zincblende InN; rev-vdW-DF2; polycrystalline shear wave velocity: 2.736 km/s; θD^el: 363.2 K [measured: InN (wurtzite, P63mc): Debye temperature = 660 K (calorimetric, calorimetry)]
MnFe3 in C2/m, +0.75% uniaxial strain along [100]; DFT (LDA); unit cell dimension a: 8.013 Å; unit cell dimension b: 2.395 Å; unit cell dimension c: 4.143 Å; density ρ: 9.445 g cm⁻³; average distance from each atom to its closest neighbor: 2.391 Å; shortest Fe nearest-neighbour distance: 2.388 Å
NiSb2F12 in I-42d; PBE+U; mean atomic volume: 16 A^3/atom
Mo2SnCGe2 in P3m1; DFT (PBE); density ρ: 7.957 g cm⁻³; average distance from each atom to its closest neighbor: 2.445 Å; unit cell dimension a: 2.998 Å; unit cell dimension c: 12.54 Å; average distance from the Mo site to its 4 nearest neighbors: 2.460 Å
magnesium tin zinc oxide (MgSnZn4O6) in P3m1; DFT (PBE); formation energy from the elements: -1.5 eV per atom
Sn3S2Te3Se, 2D sheet; DFT (PBEsol) (remark: doubtful); ionization potential (IP): 5.5 eV
tetragonal MoZnSr2O6; HSE06@PBE; calculated electronic band gap: 4.2 eV [measured: band gap = 2.7 eV (powder, diffuse reflectance)]
Ti-Co-Cu compound Ti2CoCu in P4/mmm; MACE-MPA-0 (machine-learned potential); elastic stiffness c44: 29.25 GPa; Poisson's ratio (Hill): 0.424; longitudinal sound velocity vl (polycrystalline): 4.956 km/s; polycrystalline shear wave velocity: 1.796 km/s; θD^el: 252.8 K
gallium nitride (GaN) in Fm-3m, at the lattice parameters of ScN; DFT (PBE); compression modulus: 77 GPa [measured: unstrained GaN (hexagonal): bulk modulus = 210 GPa (derived from measured elastic constants, Brillouin scattering)]
scandium lanthanum aluminum oxide (ScLaAl2O6) in P-3m1; DFT (PBE); electron effective mass: 0.41 m_0
SnGeO4 in I41md, +1.5% biaxial strain in the (001) plane; DFT (r2SCAN); hole effective mass (harmonic mean over directions): 1.452 m_0
ordered Bi2Se0.5Te2.5, 2D sheet, in-plane uniaxial ε = +1.2%, ⊥ shortest lattice translation; PET-OMAD-S+D3(BJ) (machine-learned potential); strain energy: 0.622 meV per atom; in-plane uniaxial stress (+ tensile, − compressive): 0.531 N/m